First-principles data

Cu3 Pt1 Ru1 Ta1 [Cm, #8], Cm ordering, 42% unlike pairs by DFT-PBEsol => formation energy -0.05 eV/atom
Co1 Mn2 Pd3 Pt2 [Amm2, #38] by MS-B86bl => magnetic moment 1.39 μB/atom
As1 Ga7 Sb6 [I-4m2, #119] by PET-OMAD-S (machine-learned potential) => volume 27.6 Å³/atom
Al4 Ga4 S4 Se1 Te3 [P3m1, #156], uniaxially strained by -4.5% along [11-20] by rev-vdW-DF2 => volume 25.0 Å³/atom
AlB2-type NbB2 [P6/mmm], +2.4% biaxial strain in the (10-10) plane by DFT-r2SCAN => volume 9.6 Å³/atom
Re1 S3 Ta2 Te3 [Cm, #8] by r2SCAN+D3(BJ) => mean distance from the Re site to its 10 nearest neighbours 2.815 Å
CF4 [Cmc21], at 2 GPa by r2SCAN+D3(BJ) => volume 10.8 Å³/atom [experiment: CF4 (C2/c) at ambient pressure: volume = 13.32 Å³/atom (diffraction)]
bromine [Cmce, #64] by rVV10 => lattice constant a 6.837 Å, lattice constant b 4.170 Å, lattice constant c 8.646 Å, density 4.306 g/cm³, mean distance to the nearest neighbour 2.444 Å, shortest distance from Br to another atom 2.444 Å [experiment: a = 6.67, b = 4.48, c = 8.72 Å (123 K, diffraction, on the paper's own axes), density = 4.1 g/cm³ (orthorhombic)]